With DFT (LDA), we obtain for Bi2TlO4F (#12) (remark: doubtful: it includes the strain energy of another functional's geometry) an E_f of -1.6 eV atom⁻¹.

Experiment gives OsSe2 (Pa-3) a formation enthalpy of -28.7 kcal/mol (298 K). With PET-OMAD-S (machine-learned potential), we obtain for pyrite-type OsSe2 an E_f of -0.2 eV atom⁻¹.

With PET-OMAD-S+D3(BJ) (machine-learned potential), we obtain for Li4HgSb2 (#166) an E_f of -0.4 eV atom⁻¹.

With DFT-HSE06, we obtain for Ba3AlO4F (#140) an E_f of -3.1 eV atom⁻¹.

Calculations on Rh5Pd (#123) with rSCAN yield an E_f of 0.0 eV atom⁻¹.

Calculations on K3Nb2BiO9 (#164) with DFT-PBEsol yield an E_f of -2.1 eV atom⁻¹.

Calculations on ScGa4N5 (#119) with DFT-HSE06 (remark: doubtful: it includes the strain energy of another functional's geometry) yield an E_f of -0.7 eV atom⁻¹.

Calculations on NiAuIn (Imma) with SevenNet-0 (machine-learned potential) (remark: doubtful: it relaxed to a cell whose proportions differ from the given one's by over 8%) yield an E_f of -0.1 eV atom⁻¹.

Calculations on Lu4Pt4AlGa (#12) with r2SCAN+SOC yield an E_f of -1.2 eV atom⁻¹.

Experiment gives PdSn2 (I41/acd) a formation enthalpy of -150 kJ/mol (at 300 K, by direct drop calorimetry). Calculations on PdSn2 (#225) with DFT-PBEsol yield an E_f of -0.4 eV atom⁻¹.

Calculations on Cu5PdSn2 (#139) with PET-OMAD-S (machine-learned potential) yield an E_f of -0.1 eV atom⁻¹.

With SevenNet-l3i5+D3(BJ) (machine-learned potential), we obtain for CaCd2ZnTe4 (#160) an E_f of -0.6 eV atom⁻¹.